Computed values

Calculations on GaV$_4$S$_8$ [No. 160] with PBE yield a mean atomic volume of 17.5 Å^3/atom. Experiment gives it a volume of 17.23 Å³/atom (diffraction). With r2SCAN+U, we obtain for LiNiMn$_3$F$_{12}$ [No. 43] a mean atomic volume of 11.9 Å^3/atom. With PBE, we obtain for ordered LiHg$_{0.5}$Cd$_{0.5}$OBr$_{0.5}$Cl$_{0.5}$ [No. 51] a mean atomic volume of 19.1 Å^3/atom. Calculations on double perovskite Ba$_2$InTaO$_6$ with r2SCAN yield a mean atomic volume of 14.3 Å^3/atom.